First-principles data

Calculations on Li₂RbCsTe₂ (space group P4mm) with GGA-PBEsol yield an effective mass of electrons of 0.24 m₀. With r2SCAN meta-GGA, we obtain for ZnPt₆Mo (space group P4/mmm) a volume of 15.0 Å³/atom. Calculations on KAs₄O₆I (space group P6/mmm) with r2SCAN meta-GGA yield a volume of 18.8 Å³/atom. Experimentally, it has a volume of 18.45 Å³/atom (diffraction). Calculations on PoO2 (space group Fm-3m) with GGA-PBEsol yield a volume of 13.5 Å³/atom. When PoO2 (Fm-3m) is measured, the volume is 15.33 Å³/atom (diffraction). Calculations on Ir₅Ni (space group P6̄m2) with GGA-PBEsol yield a resistivity–mean free path product in the basal plane of 5.116 10⁻¹⁶ Ω m², a ρλ along the c-axis of 7.165 10⁻¹⁶ Ω m², a Poisson's ratio from the Hill-averaged bulk and shear moduli of 0.316, an aggregate compressional wave velocity VP of 5.160 km/s, a speed of sound (shear waves, polycrystal) of 2.674 km/s and a θD^el of 373.4 K. With r2SCAN meta-GGA, we obtain for Cu₂SiS₃ (space group Cmc2₁) ((010) biaxial strain, ε = +0.75%) an E_strain of 0.992 meV atom⁻¹ and an average in-plane stress (tensile positive) of 1.207 GPa. With TM, we obtain for BiCu₂LiS₄ (space group I4̄2m) (remark: doubtful: it includes the strain energy of another functional's geometry) an E_f of -0.37 eV atom⁻¹. Calculations on Ba₃BrCl₅ (space group Amm2) with GGA-PBEsol yield a bulk elastic modulus of 31 GPa. With r2SCAN+SOC, we obtain for MoRuTi₂N₄ (space group P6̄m2) (in the Ti₂NbMoN₄ lattice) a DOS within ~0.2 eV of EF of 0.572 states/eV per atom. Calculations on Au₂Ni₃Y (space group P6/mmm) (in the YNi₃Cu₂ lattice) with r2SCAN meta-GGA yield a mean nearest-neighbor separation of 2.489 Å and a mean bond length between the Au site and its 6 nearest neighbours of 2.420 Å. Calculations on ScLaO₂S (space group P4mm) with r2SCAN meta-GGA (remark: doubtful) yield a c-axis phonon thermal conductivity κph at T = 300 K of 12.13 W m-1 K-1. With r2SCAN meta-GGA, we obtain for GeTe2 (space group Fdd2) a volume of 38.2 Å³/atom. Calculations on AlPSeS₂ (space group C2/m) with PBEsol+D3 (remark: doubtful: it includes the strain energy of another functional's geometry) yield a ΔE_mix vs. C2/m AlPSe₃ and C2/m AlPS₃ of 30.55 meV atom⁻¹. Calculations on Mn₂Cd₂SeTe₃ (space group P3m1) with GGA-PBEsol (remark: not the ground state; without LO-TO splitting) yield a maximum zone-center phonon frequency (no LO-TO splitting) of 200 1/cm. Calculations on AlIn₃ScN₅ (space group R3m) (under uniaxial strain of +1% in the [11̄00] direction) with HSE06 hybrid DFT yield a cell parameter a of 3.444 Å, a unit-cell edge length c of 42.03 Å, a calculated density of 5.654 g/cm³, a mean nearest-neighbor separation of 2.061 Å, a d_min(Al–first shell) of 1.875 Å and a longest Al bond length in the first coordination shell of 2.068 Å. Calculations on MgCd₅SSe₅ (space group R3) with WC yield an E_f of -0.66 eV atom⁻¹. With GGA-PBEsol, we obtain for Ca₆SeS₅ (space group P6̄2m) a bulk elastic modulus of 59 GPa. With HISS, we obtain for AlGaS₂Se (space group Cm) a calculated E_gap of 3.59 eV. Calculations on magnesium germanium nitride (space group R3̄m) with SOGGA (remark: doubtful: the gap is so narrow that the bands may be inverted) yield an effective mass of electrons of 0.17 m₀. With r2SCAN meta-GGA, we obtain for ZnCd₃Se₂Te₂ (space group R3m) (remark: without LO-TO splitting) a maximum zone-center phonon frequency (no LO-TO splitting) of 192 1/cm. Calculations on KLuO2 (space group P63/mmc) with DFT-LDA yield an E_f of -3.08 eV atom⁻¹. Calculations on CuAuCs₄As₂ (space group C2/m) (under uniaxial strain of +0.75% in the [100] direction) with r2SCAN+rVV10 yield an E_strain of 0.125 meV atom⁻¹ and a uniaxial normal stress (compression negative) of 0.153 GPa. Calculations on barium carbonate (space group R3m) ((0001) biaxial strain, ε = +0.5%) with HSE06 hybrid DFT yield a volume of 15.3 Å³/atom. Experimentally, unstrained BaCO3 (Pnma) has a volume of 15.23 Å³/atom (298 K, diffraction). Calculations on anticotunnite lithium oxide (under uniaxial strain of -0.8% in the [100] direction) with rigid-ion Morse (force field) yield an E_strain of 0.228 meV atom⁻¹ and a uniaxial normal stress (compression negative) of -1.169 GPa. Calculations on monoclinic zinc tungstate (under uniaxial strain of +1% in the [010] direction) with r2SCAN+SOC yield a volume of 11.0 Å³/atom. Experimentally, unstrained ZnWO4 (P2/c) has a volume of 11.03 Å³/atom (diffraction). Calculations on Pr₂Cu₂GeSn (space group P6̄m2) with SevenNet-l3i5 (machine-learned potential) yield a bulk elastic modulus of 68 GPa. Calculations on Nb₂TaLiO₈ (space group Cm) with GGA-PBEsol yield a low-frequency dielectric constant of 29.0. Calculations on Pt₂Ti₂GeSi (space group P4̄m2) with vdW-DF-C09 (remark: doubtful) yield an effective mass of electrons of 0.56 m₀. Calculations on CaBa₃Te₄ (space group Cmmm) with PET-MAD-S 1.6+D3(BJ) (machine-learned potential) yield an E_f of -2.09 eV atom⁻¹. Calculations on AlInN₂ (space group P3m1) ((112̄0) biaxial strain, ε = -1%) with DD-PBE0 yield a calculated E_gap of 2.15 eV. Measurements on Al0.5In0.5N (alloy, wurtzite, P63mc) find an optical gap of 2.56 eV (film, sputtered on sapphire, degenerate n-type 10^20-10^21 cm-3, Burstein-Moss shifted). Calculations on Hf3Si (space group Pm-3m) with DFT-LDA yield an avg. Fermi velocity vF of 3.781 10⁵ m/s. With GGA-PBEsol, we obtain for Ti₂Si₃C₅ (space group P3m1) a Hill-averaged shear modulus GH of 89.81 GPa, an E_VRH of 233.9 GPa, an elastic stiffness coefficient c11 of 365.9 GPa, an elastic stiffness coefficient c12 of 110.1 GPa and an elastic stiffness coefficient c13 of 115.5 GPa.